Computed values

Ta3Ni2 (I4/mmm); PBEsol; mean atomic volume 15 Å^3/atom
ordered ZnSiAs1.5Sb0.5 (C2); r²SCAN; mean atomic volume 23 Å^3/atom
CdBe4SSe4 (R3m); TPSS; mean atomic volume 19 Å^3/atom
AlIn3NAs3 (P3m1); GFN1-xTB (tight binding); mean atomic volume 23 Å^3/atom
PdPtSi2 (P21/m); optB88-vdW; mean atomic volume 16 Å^3/atom
CrNbN (P4/nmm); BEEF-vdW; mean atomic volume 11 Å^3/atom [measured: volume 11.36 Å³/atom (diffraction)]
MoV2O6 (P-31m); PBEsol; mean atomic volume 10 Å^3/atom
CsCl-type LaSb; PET-OMat-S (machine-learned potential); mean atomic volume 31 Å^3/atom [measured: LaSb (Fm-3m): volume 34.35 Å³/atom (diffraction)]
Zn3Hg3S4Se2 (P3m1); r²SCAN; mean atomic volume 24 Å^3/atom
CuBa2LiSb2 (P-6m2); HSE06; mean atomic volume 30 Å^3/atom
GaAu2Mg (P63/mmc), (11-20) biaxial strain, ε = +0.5%; PET-OMat-S (machine-learned potential); mean atomic volume 19 Å^3/atom [measured: unstrained GaAu2Mg (P63/mmc): volume 17.91 Å³/atom (297 K, diffraction)]
B3 AlAs, (001) biaxial strain, ε = -3%; AM05; mean atomic volume 22 Å^3/atom [measured: unstrained AlAs (F-43m): volume 22.67 Å³/atom (diffraction)]